| Formula | Space group | System | lab value | Method | Remark | Result |
|---|---|---|---|---|---|---|
| δ-GaSe | P63mc | - | GaSe (P63mc): band gap = 2.3 eV (film, 3 layers, 77 K, scanning tunnelling spectroscopy) | HSE06@PBE | - | calculated smallest direct gap 1.693 eV |
| CaZrPt6 | P4/mmm | - | - | WC | doubtful | electronic DOS in a window of about ±0.4 eV centered on the Fermi energy 0.635 states/eV per atom |
| Ge8CoSi23 | I-42m | - | - | PW91 | - | calculated energy separation between the highest filled and lowest empty states 0.000 eV |
| GaAlN2 | P1 | substitutional As on the N site (site 3 of 6), 1 out of 12 | - | WC | doubtful: it includes the strain energy of another functional's geometry | substitutional energy 4.33 eV |
| Pt3Se4Te2 | P3m1 | substitutional Hf on the Pt site (site 2 of 3), 1 out of 12 | - | PBE+D3(BJ) | - | lattice parameter along the a axis 3.865 Å; cell parameter along the c axis 15.03 Å; ⟨d_NN⟩ (dopant site, 6-fold coordination) 2.765 Å; relative variation of the volume per atom 2.336 % |
| KNaH2(110) slab | P4/mmm | slab thickness = 15.4 Å | - | HSE06 | - | ionization energy 4.30 eV |
| alpha′-FeCo(110) slab | - | slab thickness = 8.0 Å | - | LDA | - | work function Φ 4.57 eV |
| ilmenite-type LiNbO3 | R-3 | - | LiNbO3 (R3c): smallest direct gap = 3.9 eV (single crystal, 298 K, direct transition) | r²SCAN+D3(BJ) | - | calculated smallest direct gap 4.422 eV |
| Mn2NiAg | P4/mmm | - | - | MACE-MPA-0 (machine-learned potential) | - | minimum optical phonon frequency ω_min at the Γ point (imaginary modes negative) 106.0 cm-1 |
| cubic SrTiO3 | Pm-3m | Ni substituting for Ti, 1 in 7 | - | PBEsol | - | substitutional energy 7.86 eV |
| SrCa2Ga3Ge3H3 | R3 | - | - | SevenNet-0+D3(BJ) (machine-learned potential) | - | bulk modulus B_0 52 GPa |
| InGa3TeSe3 | P3m1 | neutral Te antisite on the In site, -0.75% biaxial epitaxial strain on (0001) (ordered-phase indexing), 32-atom simulation cell, elemental phases as reference | - | r²SCAN+D4 | doubtful: it includes the strain energy of another functional's geometry | defect formation energy 2.64 eV |
| SiSn | Pmm2 | - | - | PBE | - | lattice parameter along the a axis 4.261 Å; unit-cell parameter b 4.298 Å; cell parameter along the c axis 12.16 Å |
| Pb4SnS3Te2 | I4mm | (010) surface, 6.2 Å film | - | optB88-vdW | - | E_vac − E_CBM 3.27 eV |
| ZrCuSiAs | P4/nmm | - | - | PBE | - | electronic DOS in a window of about ±0.2 eV centered on the Fermi energy 0.176 states/eV per atom |
| ZrTiO4 | P21 | (001) surface, 15.4 Å film | - | SevenNet-0 (machine-learned potential) | - | surface energy σ 1.97 J m⁻² |
| ZrSi2N4 | P21/m | - | - | PBE | - | volumetric mass density 3.824 g cm⁻³; mean nearest-neighbour distance 1.790 Å; lattice parameter along the a axis 7.968 Å; unit-cell parameter b 3.073 Å; cell parameter along the c axis 7.995 Å; angle β between the conventional lattice vectors a and c 115.5 deg |
| TaNbC2 | P4/mmm | (110) surface, 4.4 Å film | - | WC | - | work function Φ 3.41 eV |
| O3-NaCoO2(11-20) slab | R-3m | slab thickness = 10.1 Å | - | HSE06 | - | calculated smallest direct gap 2.600 eV |
| AlGa3O6 | Cm | - | - | r2SCAN | doubtful: it includes the strain energy of another functional's geometry | energy relative to the composition-weighted average of Ga2O3 and Al2O3 in their C2/m forms 10.20 meV/atom |
| zinc-blende InSb | - | - | - | revTPSS | - | calculated energy separation between the highest filled and lowest empty states 0.000 eV |
| LaLuO3 | Imma | - | - | SevenNet-0 (machine-learned potential) | - | Voigt–Reuss–Hill shear modulus 62.26 GPa; VRH-averaged elastic modulus E 161.7 GPa; highest Γ-point phonon frequency of the simulation cell 633.6 cm-1; Poisson's ratio (Voigt–Reuss–Hill average) 0.299; longitudinal wave speed c_L in a polycrystal 5.180 km s⁻¹; transverse sound velocity v_t of the polycrystalline aggregate 2.774 km s⁻¹ |
| Sn3S2Se3Te | - | Cl substituting for Se (site 2 of 3) in a sheet, 1 in 9 | - | PBE | doubtful | work function Φ 5.26 eV |
| YSc2F9 | P-3m1 | - | - | PBE | - | volumetric mass density 2.674 g cm⁻³; mean nearest-neighbour distance 2.043 Å; lattice parameter along the a axis 5.889 Å; cell parameter along the c axis 7.233 Å; mean nearest-neighbour (NN) distance of scandium for a coordination number of 6 2.035 Å; mean nearest-neighbour (NN) distance of yttrium for a coordination number of 6 2.184 Å |
| 1H-CaAlSi(11-20) slab | P-6m2 | slab thickness = 4.2 Å | - | PBE | - | mean nearest-neighbour distance 2.652 Å; slab thickness d between the centres of the outermost atoms 2.486 Å; smallest interatomic separation 2.411 Å |
| InGa3S4 | P3m1 | - | - | PBEsol+D3 | - | calculated largest gap near E_F 1.127 eV; calculated energy separation between the highest filled and lowest empty states 1.127 eV |
| NaAlSSe(11-20) slab | R3m | slab thickness = 5.4 Å | - | PET-OMAD-S (machine-learned potential) | - | surface energy σ 0.56 J m⁻² |
| HfTiN2(001) slab | Pmmn | slab thickness = 10.5 Å | - | LDA | doubtful: it includes the strain energy of another functional's geometry | surface energy σ 3.05 J m⁻² |
| FeNiB(010) slab | Ima2 | slab thickness = 7.5 Å | - | PBEsol | - | work function Φ 4.03 eV |
| olivine-type Mg2SnS4 | - | substitutional Au on the Mg site (site 1 of 2), 1 out of 8 | - | r2SCAN | doubtful: it includes the strain energy of another functional's geometry | substitutional energy 4.36 eV |
| SnGeSb2Se2Te3(010) slab | Cm | slab thickness = 8.9 Å | - | PBEsol | - | mean nearest-neighbour distance 2.772 Å; slab thickness d between the centres of the outermost atoms 6.586 Å; smallest interatomic separation 2.510 Å |
| BP(11-20) slab | R-3m | slab thickness = 9.7 Å | bulk BP (F-43m): band gap = 2.0 eV (300 K) | HSE06 | - | calculated VBM–CBM gap 1.12 eV |